First-principles data

We ran SCAN+rVV10 on orthorhombic RuGa2 (No. 70) (+0.75% biaxial strain parallel to (001)) and found that its energy relative to the unstrained cell is 2.008 meV/atom and its mean in-plane stress, positive in tension is 2.357 GPa.
We ran r2SCAN+SOC on rhombohedral ordered Hg0.25Mg0.75S (No. 160) and found that its hole mass (harmonic mean over directions) is 1.013 m_e.
We ran r²SCAN on tetragonal Zr4AuAg (No. 123) and found that its resistivity times mean free path, ρλ (along c) is 20.23 10⁻¹⁶ Ω m².
When orthorhombic SrCu3O4 (No. 65) (uniaxial strain ∥ [010]: -0.5%) is calculated with PBEsol+DMFT, the largest lasting moment of a d shell in the paramagnet is 0.469 μB, the largest instantaneous moment of a d shell is 0.910 μB and the mass enhancement of the quasiparticles is 3.409.
When orthorhombic LiGaSTe (No. 24) is calculated with HISS, the calculated band gap is 3.4 eV.
We ran LDA on Sr2Ta2O7 (C2/m) and found that its hole mass (harmonic mean over directions) is 1.540 m_e.
Experimentally, ScCl3 (R-3) has a volume of 26.11 Å³/atom (293 K, diffraction). We ran HSE06+D3 on rhombohedral ScCl3 (No. 148) and found that its volume is 27 Å³/atom.
When tetragonal Y3Mg2In (No. 123) is calculated with GGA-PBEsol, the lowest optical phonon at the zone centre (negative if imaginary) is 79.44 cm⁻¹, the resistivity from phonons at 300 K (in the basal plane) is 46.18 μΩ cm, the resistivity from phonons at 300 K (along c) is 62.87 μΩ cm, the electron-phonon coupling constant λ is 0.356 and the electrons' mean free path at 300 K is 3.669 nm.